Within GGA-PBEsol, tantalum tungsten vanadium carbide (Ta2WV2C5) in P3m1 (remark: doubtful) is found to have a basal-plane resistivity due to electron-phonon scattering at room temperature of 56.59 μΩ-cm, a ρ_ph(300 K) along c of 304.4 μΩ-cm, an electron-phonon coupling strength λ of 1.387 and a mean free path of electrons at room temperature of 1.406 nm.

gallium(III) oxide in P63/mmc was studied in GGA-PBEsol (remark: without LO-TO splitting), where its highest phonon wavenumber at q = 0 (without LO–TO splitting) equals 689 cm-1. As measured, Ga2O3 (beta, monoclinic, C2/m) has a highest zone-centre phonon of 767.3 cm⁻¹ (293 K, polarized micro-Raman).

Within GGA-PBEsol, Cu4SSeTe2 in P3m1 is found to have a volume of 20.9 Å3/atom.

Within PET-OMat-S (machine-learned potential), tin cobalt germanide (SnCo3Ge2) in P6/mmm is found to have a volume of 14.8 Å3/atom.

In2Ga2AsP3 in P3m1 was studied in PET-OMAD-S (machine-learned potential), where its min. optical phonon freq. at Γ (imag. as negative) equals 38.56 cm-1.

Within r²SCAN+rVV10, MnCo4Ga3 in R-3m (-1.2% biaxial strain in the (0001) plane) is found to have a magnetic moment of 0.70 μ_B/atom.

Ba2SrO3 in Immm was studied in LDA, where its calculated bandgap equals 2.04 eV.

Within GGA-PBEsol, HfTiC in Fmmm (on the lattice of HfMoC) is found to have a mean nearest-neighbour (NN) spacing of 2.391 angstrom and a mean distance d_avg of the 4 nearest atoms from the Ti site of 2.385 angstrom.

Within MACE-MPA-0 (machine-learned potential), Cs2RuO2Cl4 in I4/mmm is found to have a compression modulus of 11 GPa.

cubic spinel zinc gallate (uniaxial strain ε = -1% along [111]) was studied in GGA-PBEsol, where its total energy per atom referenced to zero strain equals 0.898 meV atom⁻¹ and its σ_uniaxial (tensile > 0) equals -2.765 GPa.

Within MACE-MPA-0+D3(BJ) (machine-learned potential), Sc4GeO8 in C2/m is found to have a Debye characteristic temperature from elastic data of 518.9 K.

the Pd-Ga compound Pd2Ga3 in P-3m1 (in the Pd2Al3 lattice) was studied in r²SCAN (remark: without LO-TO splitting), where its highest phonon wavenumber at q = 0 (without LO–TO splitting) equals 228 cm-1.

Within PBEsol+D3, sodium lead cadmium chloride (Na2PbCdCl6) in R3 is found to have a conduction-band effective mass of 0.87 m_0.

mercuric fluoride in Pnma (uniaxial strain ε = +2% along [100]) was studied in r²SCAN, where its total energy per atom referenced to zero strain equals 1.044 meV atom⁻¹ and its σ_uniaxial (tensile > 0) equals 1.277 GPa.

Within rVV10, SiBiTe3 in P-31m (remark: doubtful) is found to have a conduction-band effective mass of 0.10 m_0.

Within LDA, the Be-Ta compound Be2Ta in P6/mmm is found to have an electronic density of states near the Fermi level (within about 0.2 eV) of 0.315 states/eV per atom and an average Fermi velocity of 5.494 10⁵ m/s.

AgCuPS4 in I-4 (-4.5% equibiaxial strain in (001), other strain components zero) was studied in r²SCAN, where its min. optical phonon freq. at Γ (imag. as negative) equals 57.06 cm-1.

Within LDA, lanthanum platinum palladium phosphide (La2PtPdP2) in P-6m2 is found to have a volume of 20.1 Å3/atom.

the Mg-Ag-Ni-Al compound MgAgNiAl in F-43m was studied in HISS, where its volume equals 14.8 Å3/atom.

barium tin lead oxide (Ba2SnPbO6) in C2/m (uniaxial strain ε = +1% along [100]) was studied in HSE06, where its volume equals 14.8 Å3/atom.

Within GGA-PBEsol, BaAl2TiO6 in R-3 is found to have a ΔH_f of -3.08 eV/atom.

Within r²SCAN, calcium scandium gallium telluride (Ca2Sc3GaTe8) in Pm (in the Ca2Al3GaTe8 lattice) is found to have a calculated smallest valence-to-conduction band gap at the same k-point of 1.389 eV.

Within HSE06, strontium calcium zirconium nitride (SrCa2Zr3N6) in C2/m is found to have a calculated bandgap of 1.33 eV.

Within r²SCAN+D3(BJ)+SOC, InGaTeS2 in Cmc21 is found to have a mixing energy relative to InGaTe3 and InGaS3 in the Cmc21 structure of 5.822 meV atom⁻¹.

Within GGA-PBEsol, CaF2-type nickel disilicide is found to have an electronic density of states near the Fermi level (within about 0.2 eV) of 0.299 states/eV per atom and an average Fermi velocity of 6.629 10⁵ m/s.

CuAg in Pmmn was studied in EAM (force field), where its min. optical phonon freq. at Γ (imag. as negative) equals 76.98 cm-1.

Within GGA-PBEsol, the Nb-Co-Mo compound NbCoMo4 in Cmm2 ((001) in-plane biaxial strain of +0.8%) is found to have an electronic density of states near the Fermi level (within about 0.2 eV) of 0.761 states/eV per atom, a total energy per atom referenced to zero strain of 2.365 meV atom⁻¹ and an average in-plane stress (tensile positive) of 3.104 GPa.

Within r²SCAN, Be2Zn3SSe4 in R3m is found to have a static ε_r of 8.6.

Within HSE06, mercury arsenide (HgAs2) in Pna21 (remark: doubtful) is found to have a hole effective mass m_h* harmonically averaged over directions of 0.326 m_0.

Within MACE-MPA-0 (machine-learned potential), vanadium boride (V2B3) in Cmcm ((001) in-plane biaxial strain of +2%) is found to have a total energy per atom referenced to zero strain of 14.56 meV atom⁻¹ and an average in-plane stress (tensile positive) of 13.35 GPa.

Within GGA-PBEsol, lutetium aluminum gallium nitride (Lu2AlGaN4) in C2/m is found to have a static ε_r of 38.8.

CuIn2AsSe2 in I-4m2 (+3% biaxial strain in the (001) plane) was studied in BEEF-vdW (remark: without LO-TO splitting), where its highest phonon wavenumber at q = 0 (without LO–TO splitting) equals 201 cm-1.